Compound; Symmetry; System; Theory; Result; observed
C49 Ge2Hf; -; -; DFT (r2SCAN); volume per atom 17.7 Å3/atom; volume 18.03 Å³/atom (diffraction)
hexagonal C2InSc4Sn; P-6m2, #187; -; hybrid DFT (HSE06); "N(E) within ~0.2 eV of E_F 0.201 states/eV per atom; shear modulus (VRH average) 69.86 GPa; VRH Young's modulus 169.1 GPa; C11 202.4 GPa; C12 63.87 GPa; C13 31.26 GPa"; -
orthorhombic FeNb8; Fmmm, #69; at 8 GPa; r²SCAN+rVV10; volume per atom 16.3 Å3/atom; -
SrGaF5; Immm; -; hybrid DFT (HSE06); volume per atom 16.0 Å3/atom; -